Formula & Symmetry & System & observed & Method & Remark & Result \\
\hline
monoclinic ZrTi$_{5}$N$_{6}$ & C2/m, monoclinic & biaxial ε$_{∥}$ = -2%, (001) plane & - & PBE & - & calculated E$_{g}$ 0.0 eV \\
orthorhombic ordered Zr$_{0.75}$Ti$_{0.25}$O$_{2}$ & Amm2, orthorhombic & pressure: 12 GPa & - & r2SCAN & doubtful & hole eff. mass (directional harmonic avg.) 1.737 mₑ \\
Nb2AsP & Imm2 & +1.5% uniaxial strain along [010] & - & PBEsol & - & distance from Nb to its farthest first-shell neighbor 2.611 angstrom; mean lateral strain ε$_{lat}$ -0.529 % \\
orthorhombic NiPtGeSi & Pmn2$_{1}$, orthorhombic & - & - & PW91 & - & N(E) within ~0.2 eV of E$_{F}$ 0.303 states/eV per atom \\
LaAgV2O6 & P4/mmm & at 8 GPa & - & LAK & doubtful & degree of spin polarisation around E$_{F}$ 99.84 % \\
SrPbPI & Pmm2 & - & - & HSE06@PBE & - & calculated minimum direct energy gap 1.681 eV \\
orthorhombic Fe$_{3}$Co$_{4}$Ni$_{5}$ & Pmm2, orthorhombic & +5.4% shear, axes [001] and [010] & - & r2SCAN & - & magnetic moment 1.6 μB/atom \\
rhombohedral FePtNi$_{2}$ & R-3m, rhombohedral & - & - & vdW-DF & - & calculated E$_{g}$ 0.0 eV \\
Ag2ClBr & Fd-3m & - & - & LDA & doubtful: it includes the strain energy of another functional's geometry & ΔE relative to the R-3m configuration 0.052 meV per atom \\
tetragonal Fe$_{4}$Co$_{3}$Pd & P4/mmm, tetragonal & - & - & EAM (force field) & without LO-TO splitting & highest Γ-point phonon frequency 312 1/cm \\
monoclinic ordered GeS$_{0.25}$Se$_{0.75}$ & Pm, monoclinic & +3.6% uniaxial deformation along [100], cell otherwise fixed & - & rVV10 & - & average nearest-neighbor distance ⟨d$_{NN}$⟩ 2.572 angstrom; distance from selenium to the closest atom in its first coordination shell 2.621 angstrom; distance from Se to its farthest first-shell neighbor 2.636 angstrom \\
monoclinic Sc$_{4}$In$_{4}$AlGaN$_{10}$ & Pm, monoclinic & - & - & PBEsol & - & mean atomic volume 11 Å³ per atom \\
rock-salt indium mononitride & - & constrained to the ZrN lattice & unstrained InN (Fm-3m): bulk modulus 170 GPa & PBE & - & compression modulus 222 GPa \\
rhombohedral Sn$_{4}$As$_{3}$ & R-3m, rhombohedral & - & volume 24.76 Å³/atom (diffraction) & PBEsol & - & mean atomic volume 25 Å³ per atom \\
rock-salt titanium(III) nitride & Fm-3m, cubic & - & - & r2SCAN & without LO-TO splitting & highest Γ-point phonon frequency 525 1/cm \\
orthorhombic lead zirconate titanate 50/50 (Pb$_{2}$ZrTiO$_{6}$) & Amm2, orthorhombic & +2% strain applied along the [100] axis & - & LDA & - & lattice parameter along the a axis 4.066 angstrom; b-axis length 7.921 angstrom; cell length c 8.167 angstrom; theoretical density 8.200 g/cm^3; average nearest-neighbor distance ⟨d$_{NN}$⟩ 2.030 angstrom; distance from zirconium to the closest atom in its first coordination shell 1.973 angstrom \\
In & Fm-3m & - & In (I4/mmm): volume 25.49 Å³/atom (diffraction) & r2SCAN & - & mean atomic volume 26 Å³ per atom \\
GeSiC2 & P3m1 & +1.2% biaxial strain in the (11-20) plane & - & PBEsol & doubtful & energy relative to the unstrained structure 4.981 meV per atom \\
trigonal HfZrCr$_{4}$N$_{6}$ & P3m1, trigonal & - & - & PBE & - & N(E) within ~0.4 eV of E$_{F}$ 0.384 states/eV per atom; degree of spin polarisation around E$_{F}$ 12.53 %; maximum site-projected spin moment 2.735 Bohr magnetons \\
MgZn2O3 & P3m1 & -0.75% biaxial strain in the (10-10) plane & MgZn2O3 (alloy, P63mc): band gap 3.99 eV (film, optical transmission) & PBEsol & - & calculated minimum direct energy gap 1.137 eV \\
aluminum trichloride (AlCl3) & Cmcm, #63 & - & AlCl3 (C2/m): density 2.44 g/cm³ (288 to 298 K) & PBE & - & theoretical density 2.260 g/cm^3; average nearest-neighbor distance ⟨d$_{NN}$⟩ 2.352 angstrom; lattice parameter along the a axis 8.815 angstrom; b-axis length 14.94 angstrom; cell length c 8.929 angstrom; mean distance d$_{avg}$ of the 2 nearest atoms from the Cl site 2.355 angstrom \\
vacancy-ordered double perovskite cesium hexachlorotungstate(IV) & - & - & formation enthalpy -1446 kJ/mol (298 K, combustion calorimetry) & PBEsol & - & ΔE$_{f}$ -1.4 eV per atom \\
Ta3Nb2C5 & C2/m & +1% uniaxial strain along [010] & - & LDA & - & N(E) within ~0.2 eV of E$_{F}$ 0.326 states/eV per atom; energy relative to the unstrained structure 1.793 meV per atom; axial stress under uniaxial loading (tensile positive) 5.259 GPa \\
monoclinic InGaO$_{3}$ & Cm, monoclinic & - & InGaO3 (P63/mmc): volume 11.42 Å³/atom (diffraction) & PBE & - & mean atomic volume 13 Å³ per atom \\